First-principles data

r2SCAN predicts that Mg2CdZn3O6 (space group Cm) (-2.25% uniaxial strain along [001]) has a lowest optical phonon frequency at Γ (imaginary shown as negative) of 62.57 cm-1, an orientationally averaged electronic relative permittivity εr,∞ of 3.876 and an orientationally averaged refractive index in the long-wavelength limit of 1.969.
GLLB-SC predicts that Al2CS (space group No. 160) (uniaxially strained by +2% along [11-20], zero transverse strain) has a computed lowest direct band-gap energy E_dir of 2.847 eV.
PBE predicts that Au (space group Fm-3m) has an electronic density of states near the Fermi level (within about 0.2 eV) of 0.292 states/eV per atom, a mean magnitude of the group velocity on the Fermi surface of 13.28 10⁵ m/s, a modulus of rigidity (Hill average) of 18.31 GPa, a modulus of elasticity (Hill average) of 52.64 GPa, a second-order elastic constant C11 of 154.5 GPa and a second-order elastic constant C12 of 133.0 GPa. In the lab, Au (Fm-3m) shows a shear modulus of 27.8 GPa (298 K), a Young's modulus of 79 GPa, a C11 of 186 GPa (fcc) and a C12 of 162 GPa (fcc).
LDA predicts that FeRu (space group Pm-3m) (remark: not the ground state) has a net magnetic moment μ of 1.3 μB per atom.
PET-OMAD-S+D3(BJ) (machine-learned potential) predicts that ZrSiO4 (space group No. 141) (+3% equibiaxial strain in (100), other strain components zero) has an E_strained − E_unstrained of 32.23 meV/atom and a mean biaxial stress (tension positive) of 14.82 GPa.
revPBE predicts that yttrium aluminum arsenide (Y3AlAs4) (space group No. 156) (8 GPa) (remark: doubtful: the cell's symmetry or starting geometry may have kept it from a lower structure) has a computed energy gap of 0.0 eV.
r2SCAN predicts that gallium aluminum nitride (Ga5AlN6) (space group No. 8) ((100) biaxial strain, ε = +4.5%) has an orientationally averaged effective hole mass (harmonic average) of 0.425 m₀.
r²SCAN+rVV10 predicts that platinum nickel selenide (Pt3NiSe4) (space group No. 160) has an electronic density of states near the Fermi level (within about 0.2 eV) of 0.533 states/eV per atom.
r2SCAN gives ordered CuSn0.5Ge0.5O2 (space group No. 164) (remark: doubtful: it includes the strain energy of another functional's geometry) a formation energy per atom of -0.8 eV per atom.
PBEsol predicts that scandium gallium oxide (Sc3GaO6) (space group No. 146) (at the lattice parameters of In3GaO6) has a mean nearest-neighbour distance of 2.054 Å and an average Sc-site bond length (6 nearest neighbors) of 2.161 Å.
LDA predicts that an atomically thin sheet of GeSSe (+1.2% in-plane uniaxial strain perpendicular to the shortest lattice vector) has an E_strained − E_unstrained of -0.075 meV/atom and an in-plane uniaxial stress (+ tensile, − compressive) of 0.574 N/m.
PBEsol gives cubic perovskite MoBaO3 ((110) biaxial strain, ε = +1%) an atomic volume of 13 A^3/atom.